{"formula": "orthorhombic MgCaZn3Te5", "sg": "Imm2", "xc": "DFT (PBEsol)", "heat of formation [eV atom⁻¹]": -0.64}
{"formula": "rhombohedral BiGaSb2S6", "sg": "R3m", "xc": "rVV10", "heat of formation [eV atom⁻¹]": -0.43}
{"formula": "trigonal HfW2O8", "sg": "P-3m1", "case": "+1.6% (0001) biaxial strain", "xc": "mBEEF", "calculated band-gap energy [eV]": 4.11}
{"formula": "cubic YPdCd4", "sg": "F-43m", "xc": "DFT (r2SCAN)", "heat of formation [eV atom⁻¹]": -0.21}
{"formula": "trigonal MoGaN2", "sg": "P3m1", "xc": "DFT-LDA", "calculated band-gap energy [eV]": 0.00}
{"formula": "Ga2AsSb", "sg": "R-3m", "xc": "DFT-LDA", "V/N [Å^3/atom]": 20.3}
{"formula": "trigonal BaMgSbH", "sg": "P3m1", "xc": "DFT (r2SCAN)", "hole effective mass (harmonic mean over directions) [m_0]": 0.575}
{"formula": "monoclinic CaFeOS", "sg": "P2_1", "xc": "DFT-LDA", "magnetic moment per atom [μB/atom]": 0.00}
{"formula": "rhombohedral Ru", "sg": "R-3m", "xc": "DFT (r2SCAN)", "lattice parameter a [Å]": 2.701, "unit cell dimension c [Å]": 19.27, "mass per unit volume [g/cc]": 12.41, "⟨dNN⟩ [Å]": 2.623, "measured": "Ru (hexagonal close packed, P63/mmc): density = 12.2 g/cm³"}
{"formula": "PbMnF6", "sg": "R-3", "xc": "DFT (r2SCAN)", "highest spin moment of any atom [μB]": 2.575}
{"formula": "Sc6Bi2SbS3", "sg": "C2/m", "case": "+1.6% uniaxial strain along [010]", "xc": "DFT (r2SCAN)", "remark": "without LO-TO splitting", "highest Γ-point phonon frequency [cm⁻¹]": 294}
{"formula": "tetragonal Y2IrIn", "sg": "P4/mmm", "xc": "DFT (PBEsol)", "bulk resistivity × MFP, basal plane [10⁻¹⁶ Ω m²]": 13.62, "ρλ figure of merit for c-axis transport [10⁻¹⁶ Ω m²]": 23.41, "polycrystalline Poisson's ratio ν (Hill average)": 0.353, "longitudinal sound velocity vl (polycrystalline) [km s⁻¹]": 3.656, "S-wave velocity of the polycrystalline material [km s⁻¹]": 1.743, "θD^el [K]": 206.2}
{"formula": "monoclinic Rb4HClBr2", "sg": "P2/m", "case": "uniaxially strained by -3% along [001]", "xc": "DFT (r2SCAN)", "calculated smallest valence-to-conduction band gap at the same k-point [eV]": 4.203}
{"formula": "monoclinic Zr4PdPtSi4", "sg": "C2/m", "xc": "BEEF-vdW", "density of electronic states g(E) within roughly 0.4 eV on either side of the Fermi level [states/eV per atom]": 0.597, "ΔH_mix relative to Zr2PtSi2 (Immm) and Zr2PdSi2 (Immm) [meV atom⁻¹]": -1.044}
{"formula": "monoclinic SrO2", "sg": "C2/c", "case": "-0.75% (001) biaxial strain", "xc": "DFT (PBEsol)", "E(ε) − E(0) [meV atom⁻¹]": 0.868, "mean in-plane stress (negative in compression) [GPa]": -1.029}
{"formula": "tetragonal Ca3BN3", "sg": "P4/mmm", "xc": "DFT (PBEsol)", "V/N [Å^3/atom]": 14.3, "measured": "volume = 14.78 Å³/atom (diffraction)"}
{"formula": "Ga2Al2P3Sb", "sg": "Amm2", "xc": "PET-MAD-S 1.6 (machine-learned potential)", "bulk elastic modulus [GPa]": 69}
{"formula": "tetragonal Cs2CdCl2Br2", "sg": "I4/mmm", "xc": "DFT (r2SCAN)", "frequency of the lowest Γ-point optical mode (negative values denote imaginary frequencies) [cm⁻¹]": 40.06, "average high-frequency dielectric constant": 2.904, "static refractive index n(0) averaged over directions": 1.704, "extraordinary minus ordinary refractive index": 0.002}
{"formula": "Li3Ga", "sg": "Fm-3m", "case": "-3.6% biaxial strain in the (110) plane, other dimensions held", "xc": "hybrid DFT (HSE06)", "remark": "without LO-TO splitting", "highest Γ-point phonon frequency [cm⁻¹]": 434}
{"formula": "cubic Sn3As4", "sg": "P-43m", "xc": "DFT (PBEsol)", "heat of formation [eV atom⁻¹]": -0.02}
{"formula": "costibite (CoSbS)", "xc": "MACE-MPA-0 (machine-learned potential)", "heat of formation [eV atom⁻¹]": -0.35}
{"formula": "tetragonal CoCuAl2", "sg": "P4/mmm", "xc": "PET-OMat-S (machine-learned potential)", "bulk elastic modulus [GPa]": 144}
{"formula": "orthorhombic Rb2Li4PSb", "sg": "Pmm2", "xc": "hybrid DFT (HSE06)", "frequency of the lowest Γ-point optical mode (negative values denote imaginary frequencies) [cm⁻¹]": 38.03}
{"formula": "triclinic Na3LiSn2O6", "sg": "P1", "xc": "DFT (PBEsol)", "electron band mass [m_0]": 0.39}